Simulation summary

According to r2SCAN+rVV10, Cu3Si2Bi3 (Pm) has a volume of 21.4 Å³ per atom.

Experiment gives In2CdS4 (Fd-3m) a volume of 22.48 Å³/atom (diffraction). According to DFT (r2SCAN), spinel In2CdS4 has a volume of 23.2 Å³ per atom.

According to r2SCAN+U, VAl2Si2O8 (P-3) has a volume of 11.8 Å³ per atom.

At the r2SCAN+rVV10 level, CdGaAsO (R3) shows a volume of 18.9 Å³ per atom.

At the DFT (r2SCAN) level, W2Ga (Cmcm) shows a volume of 16.5 Å³ per atom.

At the r2SCAN+U level, FeMnF6 (C2/c) shows a volume of 12.6 Å³ per atom.

According to DFT (r2SCAN), MoScO2 (P-1) has a volume of 12.3 Å³ per atom.

According to DFT (r2SCAN), GaSiAsTe (P3m1) (no spin) has a volume of 27.7 Å³ per atom.

At the DFT (r2SCAN) level, CoGe7 (P-3m1) shows a volume of 19.7 Å³ per atom.

According to DFT (r2SCAN), Au5BO4 (P2/c) has a volume of 14.2 Å³ per atom.

At the DFT (r2SCAN) level, YAl3O6 (Pc) shows a volume of 9.4 Å³ per atom.

According to DFT (r2SCAN), W5AuBi (P4mm) has a volume of 18.6 Å³ per atom.

According to DFT (r2SCAN), IrTiO4 (Cmmm) has a volume of 10.6 Å³ per atom.

According to DFT (r2SCAN), ZrSbAs (Pnnm) has a volume of 21.9 Å³ per atom.

According to DFT (r2SCAN), GaCr2Ge (Cmcm) has a volume of 15.5 Å³ per atom.

As measured, Ti5FeSb2 (I4/mcm) has a volume of 17.76 Å³/atom (diffraction). According to DFT (r2SCAN), Ti5FeSb2 (I4/mcm) has a volume of 17.4 Å³ per atom.

At the r2SCAN+U+rVV10 level, TiBiO3 (P4_12_12) shows a volume of 13.5 Å³ per atom.

According to DFT (r2SCAN), Nb2TiSrN5 (P2_1/m) has a volume of 13.2 Å³ per atom.

At the DFT (r2SCAN) level, GaTi2SiN5 (P-1) (no spin) shows a volume of 11.5 Å³ per atom.

According to DFT (r2SCAN), CoBaTe3 (P2_1/c) has a volume of 31.5 Å³ per atom.

At the DFT (r2SCAN) level, Ru2Ba3P4 (Fdd2) shows a volume of 26.6 Å³ per atom.

According to r2SCAN+rVV10, Bi3AlInCu3 (P4/nmm) has a volume of 21.8 Å³ per atom.

At the DFT (r2SCAN) level, Co4YSi (P-6m2) shows a volume of 13.8 Å³ per atom.

At the DFT (r2SCAN) level, SrRu2SiBi2 (P1) shows a volume of 24.0 Å³ per atom.